Calculated properties

HSE06 run on HfPtZnCu (I-4m2, No. 119) (remark: doubtful: it includes the strain energy of another functional's geometry) finished: formation energy = -0.5 eV/atom
r2SCAN run on C16 Zr2Ni finished: formation energy = -0.3 eV/atom [lab value: formation enthalpy -112 kJ/mol (powder, calorimetry)]
r2SCAN run on LiAgCu (Imm2, No. 44) finished: formation energy = 0.0 eV/atom
r2SCAN+rVV10 run on Bi2OS2 (C2/m) (remark: doubtful: it includes the strain energy of another functional's geometry) finished: formation energy = -0.8 eV/atom
HSE06+D3(BJ) run on ordered Hf3Te1.5Se0.5 (Amm2, No. 38) finished: formation energy = -0.9 eV/atom
PBEsol run on BaInO6I (P312) finished: formation energy = -1.5 eV/atom
r2SCAN run on MgZnCd2Te4 (Pm, No. 6) finished: formation energy = -0.7 eV/atom
OFR2 run on Ta2V3Mo (R-3m, No. 166) finished: formation energy = -0.2 eV/atom
HSE06 run on Ti3TaC (Pm-3m, No. 221) finished: formation energy = -0.3 eV/atom
r2SCAN run on Sr2ZnO3 (Immm) finished: formation energy = -2.5 eV/atom
r2SCAN run on Hf2GeSiO8 (C2/m, No. 12) finished: formation energy = -2.9 eV/atom
PET-OMat-S (machine-learned potential) run on PbHgSeTe (P3m1, No. 156) finished: formation energy = -0.2 eV/atom